Computed values

PBE gives a two-dimensional structure of HfTiSe2Te2 (+1.5% uniaxial strain along a shortest lattice vector, other dimensions held) an energy relative to the unstrained cell of 0.994 meV/atom and a uniaxial stress, positive in tension of 0.745 N/m. HSE06@PBE gives Mg3Zn5O8 (Pm) (Pm order with 54% unlike pairs) a calculated smallest direct gap of 3.466 eV. PBE+D3 gives Ag5CuSn2 (Pm) a formation energy of 0.00 eV/atom. PBEsol gives Cs3AgO (P6_3/mmc) (-3% biaxial strain in the (10-10) plane, other dimensions held) a calculated smallest direct gap of 1.395 eV. WC gives TaSnC2 (P-4m2) a calculated band gap of 0.00 eV. MACE-MPA-0 (machine-learned potential) gives InSb-IV (Cmcm) (+0.8% uniaxial strain along [001]) (remark: doubtful: it relaxed to a cell whose proportions differ from the given one's by over 8%) an energy relative to the unstrained cell of 0.139 meV/atom and a uniaxial stress, positive in tension of 0.185 GPa. HSE06@PBE predicts that LaYAl2O6 (P4/mmm) has a calculated band gap of 4.90 eV. In the lab, unstrained HfO2 (P21/c) shows a volume of 11.53 Å³/atom (diffraction). PBEsol predicts that HfO2 (Pca21) (+0.8% uniaxial strain along [100]) has a volume of 11.1 Å³/atom. PBE predicts that AlBN2 (P3m1) (-1.6% biaxial strain in the (0001) plane) has an energy relative to the unstrained cell of 7.462 meV/atom and a mean in-plane stress, positive in tension of -9.244 GPa. SevenNet-l3i5 (machine-learned potential) gives Co3IrSi4 (R3) a lowest optical phonon at the zone centre (negative if imaginary) of 104.2 cm⁻¹. PBE predicts that HfSnO4 (Cmmm) has an electron effective mass of 0.32 m_e. PW91 predicts that Al3P2As (Imm2) (remark: doubtful) has an electron effective mass of 0.33 m_e. PBEsol0 predicts that SrFe2P4O14 (P-1) (no spin) has a calculated band gap of 0.00 eV. GW (G0W0@PBE) gives LaYGeI2 (R3m) (+3% biaxial strain in the (0001) plane) a calculated smallest direct gap of 1.070 eV. LAK predicts that a two-dimensional structure of HfZrSn4S12 (+4% uniaxial strain along a shortest lattice vector) has an ionization potential of 7.32 eV. HSE06 gives In6As5N (P31m) (+1.2% biaxial strain in the (0001) plane) a calculated band gap of 0.00 eV. LDA gives PtNi5 (Pmmm) a density of states within about 0.2 eV of the Fermi level of 1.752 states/eV per atom, a spin polarisation near the Fermi level of -72.36 % and a largest spin moment on one atom of 0.693 μB. PBEsol gives Zn4S3Se (P3m1) a volume of 20.0 Å³/atom. Measurements on unstrained ZrO2 (tetragonal, P42/nmc) find a highest zone-centre phonon of 648 cm⁻¹ (powder, Raman spectroscopy). PET-OMat-S (machine-learned potential) gives t-ZrO2 (+1.5% uniaxial strain along [001]) (remark: without LO-TO splitting) a highest zone-center phonon of 621 cm-1. PBE gives a sheet of BiSbS3 (on the lattice of BiSbSe3) (remark: doubtful) an electron affinity of 5.68 eV. PBEsol predicts that TiPtSi (Pnma) (+1% biaxial strain in the (010) plane) has a lowest optical phonon at the zone centre (negative if imaginary) of 77.11 cm⁻¹. AM05 gives LaLuO3 (P-3m1) a hole mass (harmonic mean over directions) of 3.823 m_e. When GeZrO4 (I41/a) is measured, the highest zone-centre phonon is 802 cm⁻¹ (powder, Raman spectroscopy). SevenNet-0 (machine-learned potential) predicts that GeZrO4 (P-4m2) (remark: without LO-TO splitting) has a highest zone-center phonon of 674 cm-1. PBE+D3(BJ) predicts that Ru2Cl3Br3 (Pm) (+1% biaxial strain in the (001) plane, other dimensions held) has a mean distance to the nearest neighbour of 2.414 Å, a shortest distance from Ru to its first shell of neighbours of 2.361 Å and a longest distance from Ru to its first shell of neighbours of 2.500 Å.